Compound  Symmetry  Theory  Result  experiment
C5H13ClN2O2  No. 4  r2SCAN+rVV10  volume 8.3 Å³/atom  volume = 8.52 Å³/atom (100 K, diffraction)
InY5  No. 65  r²SCAN  log moment slope with log volume 1.95; hydrostatic bulk modulus 44.9 GPa  -